DFT results

## Y2CuGa3 (Cm)
PET-OMAD-S (machine-learned potential) results
Hill-averaged shear modulus GH: 53.30 GPa
Hill-averaged Young's modulus: 130.1 GPa
ν_VRH: 0.220
longitudinal acoustic velocity (polycrystalline average): 4.744 km s⁻¹
S-wave velocity of the polycrystalline material: 2.843 km s⁻¹
Debye characteristic temperature from elastic data: 351.5 K

## In₂AlBN₄ (I-4)
HSE results
calculated direct band gap: 2.636 eV

## Rb₂NaGaI₄ (P2/m)
B3LYP results
calculated direct band gap: 4.391 eV

## NiCuSn₄ (P4/mmm)
LDA results
volume per atom: 20.3 Å³ per atom

## BaPdO3 (P63mc), -2.4% uniaxial strain along [11-20]
GGA-PBEsol results
volume per atom: 14.6 Å³ per atom

## Na₃Bi₂SbTe₆ (C2/m)
r2SCAN+D3(BJ) results
remark: doubtful: it includes the strain energy of another functional's geometry
ΔE_mix vs. R-3m NaBiTe₂ and R-3m NaSbTe₂: 0.791 meV/atom

## Al2SeS (P2/m)
r2SCAN+D3(BJ) results
ΔEf: -0.93 eV per atom

## La₃YIn₄O₁₂ (Pm)
GGA-PBEsol results
longitudinal acoustic velocity (polycrystalline average): 5.741 km s⁻¹
S-wave velocity of the polycrystalline material: 2.867 km s⁻¹
Debye characteristic temperature from elastic data: 400.7 K

## FePt2Ni (C2/m)
MS0 results
calculated bandgap energy: 0.00 eV

## Nb₃MoO₆ (R3)
r2SCAN+D3(BJ) results
volume per atom: 11.2 Å³ per atom

## ordered Hf₀.₅Ti₀.₅O₂ (I4₁md)
PET-OMat-S (machine-learned potential) results
volume per atom: 11.7 Å³ per atom

## Sn5Pb4Si (R3m)
HSE results
volume per atom: 35.9 Å³ per atom

## L21 FeCo₂Ga, +1.5% uniaxial strain along [111], other dimensions held
HSE results
calculated bandgap energy: 0.00 eV
measured: unstrained FeCo2Ga (Fm-3m): band gap 0 eV (metallic, no gap)

## YVIr2Al (I-4m2)
r2SCAN+rVV10 results
ΔEf: -0.79 eV per atom

## α-cristobalite SiO₂, +3% uniaxial strain along [001]
HSE results
calculated bandgap energy: 7.34 eV
measured: unstrained SiO2 (amorphous, fused silica): band gap 9.0 eV (298 K)

## VAu₃ (I4/mmm)
r²SCAN results
remark: not the ground state
net spin moment: 0.66 Bohr magnetons per atom

## Ta₂CoRu₅ (I4/mmm)
RPA@r2SCAN results
ΔEf: -0.17 eV per atom

## BeCu₂SiTe₄ (I-42m)
HSE results
remark: without LO-TO splitting
highest-frequency Γ mode without LO–TO splitting: 471 cm^-1

## In4AlN2As3 (R3m)
r²SCAN results
cell parameter a: 3.925 Å
length of lattice vector c: 48.80 Å
ρ: 5.656 g/cm^3
average nearest-neighbour interatomic distance: 2.281 Å

## Mo₂PtRh (Cmmm)
SCAN results
volume per atom: 14.6 Å³ per atom

## ordered Ti₀.₂₅Hf₀.₇₅ (P4/mmm)
vdW-DF3-opt1 results
ΔEf: 0.14 eV per atom

## Sc₂MgO₄ (R3m)
TM results
ΔEf: -3.27 eV per atom

## TiMoN2 (Pmmn)
r²SCAN results
ΔEf: -1.20 eV per atom

## TaNi2 (Cmmm), on the lattice of TaRh2
GGA-PBEsol results
electronic DOS in a window of about ±0.2 eV centered on the Fermi energy: 1.372 states/eV per atom